First-principles data

Q: What does MS1 give for Al2Cu (P-3m1)?
A: The mean atomic volume is 14.5 Å³ per atom.
As measured, Al2Cu (I4/mcm) has a volume of 14.96 Å³/atom (diffraction).

Q: What does r²SCAN+rVV10 give for AgCu₂AlTe₄ (silver copper aluminum telluride) (I4̄2m)?
A: The mean density of states in a window of roughly ±0.2 eV centred on EF is 0.622 states/eV per atom.

Task: estimate the DFT-HSE06 result for Ag2TaPO6 (C2/m).
Answer: calculated minimum direct energy gap 4.041 eV

Task: estimate the DFT-r2SCAN result for ZnTe (zinc telluride) (P4₂/mnm) ([110], [001] shear strain component = +4.5%).
Answer: median ħω of optical transitions 4.719 eV, strain energy 3.626 meV atom⁻¹ and τ_shear 0.873 GPa

Task: estimate the DFT-r2SCAN result for GeSi₆C (Amm2).
Answer: mean atomic volume 17.7 Å³ per atom

Q: What does DFT-r2SCAN give for Hf2Zr6ON (Fm-3m) (+0.5% uniaxial strain along [110])?
A: The calculated band gap is 0.00 eV.

Q: What does CHGNet 0.3.0+D3(BJ) (machine-learned potential) give for HgGaCl₄ (mercury gallium chloride) (P1̄) (ε_[100] = -1.2%, uniaxial)?
A: The mean atomic volume is 27.0 Å³ per atom.

Q: What does PET-OMat-S (machine-learned potential) give for CdHgSSe (R3m)?
A: The elastic constant C44 is 13.67 GPa, the Poisson's ratio νH in the Hill approximation is 0.348, the polycrystalline longitudinal sound velocity is 3.296 km/s, the transverse wave speed cT in a polycrystalline solid is 1.591 km/s and the elastic-constant Debye temperature TD is 174.5 K.

Task: estimate the vdW-DF-cx result for Ir2BC (P-6m2).
Answer: mean density of states in a window of roughly ±0.4 eV centred on EF 0.440 states/eV per atom

Task: estimate the PBEsol+U+D3(BJ) result for elpasolite Cs₂NaInCl₆.
Answer: arithmetic mean of the Voigt and Reuss shear moduli 14.43 GPa, isotropic Young's modulus in the Voigt–Reuss–Hill (VRH) scheme 36.49 GPa, elastic constant C11 53.00 GPa, elastic constant C12 12.18 GPa and elastic constant C44 11.41 GPa

Q: What does DFT-r2SCAN give for TeO₃ (R3̄c)?
A: The mean atomic volume is 11.5 Å³ per atom.
In experiments on it, the volume is 11.27 Å³/atom (diffraction).

Task: estimate the mBEEF result for intermetallic Co₈Ag (I4/mmm).
Answer: net spin moment 1.57 μB/atom

Task: estimate the PET-OMat-S (machine-learned potential) result for LaAu4Zn3 (P4/mmm).
Answer: elastic constant C11 92.58 GPa, elastic constant C12 54.27 GPa, elastic constant C13 82.20 GPa, elastic constant C33 114.3 GPa and elastic constant C44 -2.51 GPa

Task: estimate the DFT (LDA) result for Sr6AgPt (P-3) (remark: doubtful: it includes the strain energy of another functional's geometry).
Answer: energy relative to the ordered R3̄ structure 9.915 meV atom⁻¹

Task: estimate the DFT-r2SCAN result for WTeO₆ (P6/mmm) (+2.4% equibiaxial strain in (112̄0)) (remark: doubtful).
Answer: strain energy 22.97 meV atom⁻¹

Q: What does DFT-PBEsol give for RhPt4Ag3 (P3m1) (remark: doubtful)?
A: The mean density of states in a window of roughly ±0.2 eV centred on EF is 1.215 states/eV per atom and the largest local magnetic moment (spin contribution) is 0.433 μ_B.